Within r2SCAN + SOC, p-type carriers in BeP2 (beryllium diphosphide) (No. 15) (remark: The undoped crystal's own electrons and holes change the coefficient by 10 μV/K or more up to 10¹⁸ per cm³ at 900 K, and the second set's often at heavier doping and lower temperature too. Those values hang on the gap, and on giving electrons and holes the same relaxation time. r2SCAN usually makes a gap too narrow. HSE06 gives these bands a gap of 1.53 eV) is found to have a Seebeck coefficient at 900 K and a carrier concentration of 1e+18 cm⁻³ of 592 μV/K, a Seebeck coefficient at 900 K and a carrier concentration of 1e+19 cm⁻³ of 459 μV/K, a Seebeck coefficient at 900 K and a carrier concentration of 1e+20 cm⁻³ of 269 μV/K and a Seebeck coefficient at 900 K and a carrier concentration of 1e+21 cm⁻³ of 112 μV/K.
CdCl2-type cobaltous chloride was studied in r2SCAN+U+rVV10, where its magnetization M equals 0.00 Bohr magnetons per atom.
double perovskite NbGdSr2O6 was studied in DFT-r2SCAN, where its average phonon frequency of the Sr atoms equals 129 cm^-1, its average phonon frequency of the Gd atoms equals 143 cm^-1, its average phonon frequency of the Nb atoms equals 247 cm^-1 and its average phonon frequency of the O atoms equals 375 cm^-1.
NiCaGe (No. 129) was studied in DFT-r2SCAN, where its temperature coefficient of resistivity at 300 K equals 0.35 % per K, its electrical resistivity at 77 K equals 6.4 micro-ohm cm, its lowest 8 nm nanowire resistivity among the three axes at 300 K equals 37 micro-ohm cm, its current-weighted average electron MFP ⟨ℓ⟩ at 300 K equals 4.2 nm, its τ_Drude (300 K) equals 7.9 fs and its electronic heat conductivity λe at 300 K by the Wiedemann–Franz–Lorenz law equals 21 W/(m·K).
Zn2TeSe (No. 160) (at 300 K) was studied in r2SCAN+rVV10, where its median free path of the heat carriers equals 99 nm, its median phonon group velocity (heat-carrying modes) equals 2.1 km/s and its median phonon lifetime (heat-carrying modes) equals 53 ps.
Within HSE06 + SOC, holes in SiO2 (Cc) is found to have a Seebeck coefficient at 900 K and a carrier concentration of 1e+18 cm⁻³ of 826 μV/K, a Seebeck coefficient at 900 K and a carrier concentration of 1e+19 cm⁻³ of 628 μV/K, a Seebeck coefficient at 900 K and a carrier concentration of 1e+20 cm⁻³ of 429 μV/K and a Seebeck coefficient at 900 K and a carrier concentration of 1e+21 cm⁻³ of 230 μV/K.
Within DFT-r2SCAN, AuScGe (No. 186) is found to have an average on-site IFC (Sc) of 99 N/m, an average on-site IFC (Au) of 107 N/m and an average on-site IFC (Ge) of 137 N/m.
The Zr 3d5/2 level in c-trizirconium tetranitride was studied in DFT-HSE06, where its VBM-referenced binding energy (BE) equals 178.54 eV.
Electrons as charge carriers in AgZnPO4 (silver zinc phosphate) (No. 14) was studied in r2SCAN + SOC, where its Seebeck coefficient at 900 K and a carrier concentration of 1e+18 cm⁻³ equals -544 μV/K, its Seebeck coefficient at 900 K and a carrier concentration of 1e+19 cm⁻³ equals -348 μV/K and its Seebeck coefficient at 900 K and a carrier concentration of 1e+20 cm⁻³ equals -165 μV/K.
Within DFT-r2SCAN, cristobalite-type boron arsenate (No. 82) (remark: signs depend on the cell's orientation) is found to have a piezoelectric modulus e14 of 0.08 C/m², a piezoelectric modulus e15 of 0.17 C/m², a piezoelectric modulus e31 of 0.41 C/m² and a piezoelectric modulus e36 of 0.42 C/m².
Within DFT-r2SCAN, Th2S5 (No. 60) is found to have a high-frequency dielectric constant ε∞ of 10.1, an ionic dielectric constant of 16.9, a n of 3.18, a birefringence of 0.530, a reflectivity below the band gap of 0.272 and an electronic polarizability of 27.0 Å³ per formula unit.
Within r2SCAN + SOC, Sn2Ni2NbSc (No. 160) (remark: The undoped crystal's own electrons and holes change the coefficient by 10 μV/K or more up to 10¹⁹ per cm³ at 600 K and up to 10²⁰ at 900 K, and the second set's often at heavier doping and lower temperature too. Those values, of which some even have their sign reversed, hang on the gap, and on giving electrons and holes the same relaxation time. HSE06 gives these bands a gap of 0.60 eV) is found to have an intrinsic carrier concentration ni at T = 300 K of 5.2e+15 cm^-3, an intrinsic carrier concentration ni at T = 600 K of 2.2e+18 cm^-3 and an intrinsic carrier concentration ni at T = 900 K of 2.2e+19 cm^-3.
Holes in InSiSe3 (P-31m) was studied in r2SCAN + SOC, where its largest ratio of power factor to scattering time at 300 K equals 18 ×10¹⁰ W/(m K² s), its largest ratio of power factor to scattering time at 600 K equals 42 ×10¹⁰ W/(m K² s) and its largest ratio of power factor to scattering time at 900 K equals 58 ×10¹⁰ W/(m K² s).
Within DFT-r2SCAN, the P 2p core level of BaNi2P2 (I4/mmm) (reference: CoP, in space group 62) is found to have a XPS binding energy referenced to EF of 128.26 eV, a core-level shift of -1.24 eV, an initial-state contribution to the core-level shift of -1.17 eV and a final-state contribution to the CLS of -0.07 eV.
Within DFT-HSE06, h-triiron tetraoxide (No. 63) is found to have a high-frequency dielectric constant ε∞ of 7.10, a n of 2.66, a birefringence of 0.379, a reflectivity below the band gap of 0.206 and an electronic polarizability of 11.1 Å³ per formula unit. Measurements on Fe3O4 (inverse spinel, Fd-3m) find a refractive index of 2.42.
Within r2SCAN+U+rVV10, CsCoCl3 (cesium trichlorocobaltate(II)) (No. 194) is found to have a volume per atom of 26.4 Å3/atom. When it is measured, the volume is 27.09 Å³/atom (diffraction).
Electrons as charge carriers in Bi4O7 (No. 2) was studied in r2SCAN + SOC, where its Seebeck coefficient at 600 K and a carrier concentration of 1e+18 cm⁻³ equals -622 μV/K, its Seebeck coefficient at 600 K and a carrier concentration of 1e+19 cm⁻³ equals -424 μV/K, its Seebeck coefficient at 600 K and a carrier concentration of 1e+20 cm⁻³ equals -230 μV/K and its Seebeck coefficient at 600 K and a carrier concentration of 1e+21 cm⁻³ equals -67 μV/K.
Within r2SCAN+rVV10, ZnMgSe2 (No. 31) (at 300 K) is found to have a 100 × F_cubic/F_harmonic at classical thermal displacements of 22, a percent of heat-carrying phonon scattering due to four-phonon processes of 18 and a coherence contribution to lattice thermal conductivity in percent of 1.
Within r2SCAN + SOC, ZnCa2PN (No. 11) is found to have a 600 K thermoelectric power (TEP) without doping of 516 μV/K and a 900 K thermoelectric power (TEP) without doping of 372 μV/K.
Sc2S3 (discandium trisulfide) (No. 70) (at 300 K) was studied in DFT-r2SCAN, where its phonon frequency below which 50% of the heat is carried equals 63 cm^-1 and its phonon frequency below which 90% of the heat is carried equals 152 cm^-1.
Within r2SCAN+rVV10, beta-silver mercuric iodide is found to have a calculated band-gap energy of 1.54 eV. In the lab, Ag2HgI4 (I-4) shows a band gap of 2.45 eV (nanostructure, diffuse reflectance).
Within DFT-r2SCAN, Ca2P2Se6 (No. 14) is found to have a root-mean-square displacement of Ca along one axis at 298 K of 0.134 Å, a root-mean-square displacement of P along one axis at 298 K of 0.099 Å and a root-mean-square displacement of Se along one axis at 298 K of 0.118 Å.
Within DFT-r2SCAN, Ni3Ge2 (No. 51) is found to have a superconducting critical temperature Tc at μ* = 0.10 of 0.11 K and a superconducting critical temperature Tc at μ* = 0.16 of 0.00 K.
SmVO4 (I41/amd) (at 300 K) was studied in DFT-r2SCAN, where its κL along a in a single 100 nm grain equals 5.4 W/(m·K), its lattice thermal conductivity along the b axis within a single 100 nm grain equals 5.4 W/(m·K) and its c-axis lattice thermal conductivity of a single 100 nm grain equals 6.9 W/(m·K).